When ordered Hf0.75Ti0.25B2 (P6/mmm) is calculated with DFT (PBEsol), the compression modulus is 264 GPa.
We ran r2SCAN meta-GGA on PtRu5 (R32) and found that its near-Fermi-level density of states (DOS, window half-width ≈ 0.2 eV) is 0.824 states/eV per atom, its direction-averaged Drude plasma frequency is 5.909 eV, its ab-plane unscreened plasma frequency is 5.519 eV, its intraband plasma frequency ωp (E ∥ c) is 6.619 eV, its direction-averaged ρλ is 7.595 10⁻¹⁶ Ω m² and its product of resistivity and electron mean free path in the ab plane is 9.103 10⁻¹⁶ Ω m².
When Al2InNAs2 (I-4m2) ((001) in-plane biaxial strain of -1%) is calculated with r2SCAN meta-GGA, the average volume per atom is 19 Å^3/atom.
When hcp K (P63/mmc) is calculated with WC (remark: doubtful: it includes the strain energy of another functional's geometry), the ΔE vs. BCC is 2.04 meV per atom.
We ran TPSS on CaCN2 (R-3m) and found that its electron effective mass m* is 0.62 m_e.
As measured, NaCl (Fm-3m) at ambient pressure has a band gap of 8.97 eV. When rock-salt NaCl (under 4 GPa) is calculated with DFT (PBEsol), the calculated energy band gap is 5.5 eV.
We ran r2SCAN meta-GGA on CuZr (P4/nmm) and found that its average volume per atom is 17 Å^3/atom.
When Ru (P63/mmc) is measured, the volume is 13.57 Å³/atom (diffraction). We ran DFT (PBE) on hcp Ru and found that its average volume per atom is 14 Å^3/atom.
We ran DFT (PBEsol) on RbN2 (I4/mmm) (in the unit cell of RbO2) and found that its ρλ along the c-axis is 10.48 10⁻¹⁶ Ω m².
When ZnCu2Ni (P4/mmm) is calculated with DFT-LDA, the ΔHf is -0.1 eV atom⁻¹.
Experiment gives unstrained SnS2 (berndtite, P-3m1) a band gap of 2.1 eV. We ran GW (G₀W₀@PBEsol) on 2H-SnS2 ((0001) in-plane biaxial strain of -2%) and found that its calculated energy band gap is 2.1 eV.
We ran RPBE on AlIn2NP2 (Imm2) and found that its calculated Eg (direct) is 0.163 eV.